Calculated properties

## CuAu-ordered GaAlAs$_{2}$ (space group P$\bar{4}$m2), -2.4% strain applied along the [001] axis
PBE+D3(BJ) results
volume: 23 Å³ per atom

## InP
rSCAN results
calculated band gap: 1.0 eV
measured: band gap = 1.35 eV (cubic (-43m))

## metacinnabar (HgS), 3 GPa
GGA-PBEsol results
bulk modulus: 74 GPa
measured: HgS (phase not stated) at ambient pressure: bulk modulus = 68.6 GPa

## Hf$_{2}$RuC (space group P6$_{3}$/mmc)
GGA-PBEsol results
lowest optical phonon at the zone centre (negative if imaginary): 42.54 cm⁻¹
resistivity from phonons at 300 K (in the basal plane): 44.45 μΩ cm
resistivity from phonons at 300 K (along c): 25.13 μΩ cm
electron-phonon coupling constant λ: 0.768
electrons' mean free path at 300 K: 3.454 nm

## LaCuAs$_{2}$ (space group P4/nmm)
GGA-PBEsol results
volume: 20 Å³ per atom

## FeP2 (space group Pnnm), on the lattice of RuP2
WC results
hole mass (harmonic mean over directions): 2.719 m_e

## Ti2CuIn (space group I4/mmm)
MACE-MPA-0 (machine-learned potential) results
elastic constant C44: 89.48 GPa
Poisson's ratio (Hill average): 0.323
longitudinal speed of sound in a polycrystal: 4.889 km/s
transverse speed of sound in a polycrystal: 2.500 km/s
elastic Debye temperature: 324.4 K

## Al$_{2}$PN (space group R3m)
GGA-PBEsol results
density: 2.747 g/cm³
mean distance to the nearest neighbour: 2.027 Å
lattice constant a: 3.447 Å
lattice constant c: 17.44 Å
mean distance from the N site to its 4 nearest neighbours: 2.016 Å

## Ta$_{2}$NbRu$_{3}$ (space group P4/mmm)
PET-OMAD-S (machine-learned potential) results
lowest optical phonon at the zone centre (negative if imaginary): 66.44 cm⁻¹

## Mo$_{2}$AsN (space group P$\bar{6}$m2)
GGA-PBEsol results
lowest optical phonon at the zone centre (negative if imaginary): 178.8 cm⁻¹
resistivity from phonons at 300 K (in the basal plane): 36.21 μΩ cm
resistivity from phonons at 300 K (along c): 19.41 μΩ cm
electron-phonon coupling constant λ: 0.677
electrons' mean free path at 300 K: 3.704 nm

## rock-salt LaSe (space group Fm-3m)
GGA-PBEsol results
lattice constant a: 6.020 Å
density: 6.634 g/cm³
mean distance to the nearest neighbour: 3.010 Å
measured: a = 6.063 Å (X-ray diffraction)

## HfZr2NbN4 (space group I-4m2)
r²SCAN results
volume: 12 Å³ per atom

## CaGe$_{2}$ (space group I4/mmm)
MACE-MPA-0 (machine-learned potential) results
remark: doubtful: the cell is unstable against strain in DFT
elastic constant C11: 43.72 GPa
elastic constant C12: 27.28 GPa
elastic constant C13: 4.28 GPa
elastic constant C33: 141.5 GPa
elastic constant C44: -19.82 GPa

## ScInAl$_{2}$N$_{4}$ (space group P4mm)
PBE0 results
remark: doubtful: the step to a band edge, which was taken from another method's bands, may not hold here
calculated band gap: 2.4 eV

## LiZnN (space group F-43m), -1.5% biaxial strain in the (111) plane
PET-OMAD-S+D3(BJ) (machine-learned potential) results
volume: 9 Å³ per atom
measured: unstrained LiZnN (F-43m): volume = 9.67 Å³/atom (diffraction)

## GaAlN$_{2}$ (space group R3m), -1% strain applied along the [1$\bar{1}$00] axis
GGA-PBEsol results
mean transverse strain: 0.254 %

## GaP, ε$_{biax}$ = +0.8% in the (001) plane
PET-OMAD-S (machine-learned potential) results
volume: 20 Å³ per atom
measured: unstrained GaP (F-43m): volume = 20.24 Å³/atom (diffraction)

## V3Ge (space group Pm-3n), on the lattice of V3Sn
LDA (VWN) results
calculated band gap: 0.0 eV
measured: unstrained V3Ge (Pm-3n): band gap = 0 eV (a metal, no gap)

## RuAgCu2 (space group P3m1)
vdW-DF2 results
volume: 15 Å³ per atom

## W$_{2}$Mo (space group I4/mmm)
PET-MAD-S 1.6 (machine-learned potential) results
volume: 16 Å³ per atom

## GaAs, +2.4% strain applied along the [110] axis
GFN1-xTB (tight binding) results
volume: 24 Å³ per atom
measured: unstrained GaAs (F-43m): volume = 22.59 Å³/atom (diffraction)

## TiRu$_{3}$Al$_{2}$ (space group P$\bar{3}$m1)
GGA-PBEsol results
volume: 13 Å³ per atom

## VMoC (space group I$\bar{4}$m2)
GGA-PBEsol results
resistivity at 300 K: 44 μΩ cm

## Al
LAK results
remark: doubtful
density of states within about 0.4 eV of the Fermi level: 0.372 states/eV per atom